| Formula | Symmetry | Case | Theory | Result | measured |
|---|---|---|---|---|---|
| wurtzite lithium fluoride | - | (11-20) biaxial strain, ε = -2% | WC | volume per atom 10.3 Å^3/atom | unstrained LiF (Fm-3m): volume 8.17 Å³/atom (diffraction) |
| Ti2GeO6 | C222 | +1.2% uniaxial strain along [100] | rigid-ion Morse (force field) | strain energy Es 0.559 meV per atom; applied uniaxial stress (σ > 0 for tension) 0.813 GPa | - |
| sphalerite-type cadmium telluride | - | - | GGA-PBE | me* 0.05 m0 | electron mass 0.096 m_e (298 K, density-of-states) |
| tetragonal Pb2ZrSnO6 | P4mm, #99 | (100) biaxial strain, ε = -1.5% | GGA-PBEsol | unit-cell parameter c 8.169 Å; theoretical density 8.663 g/cm3; mean NN distance 2.130 Å; shortest Zr–neighbor distance in the first coordination shell 1.992 Å; largest Zr–ligand distance in the first coordination shell 2.142 Å; lattice strain perpendicular to the (100) planes 1.049 % | - |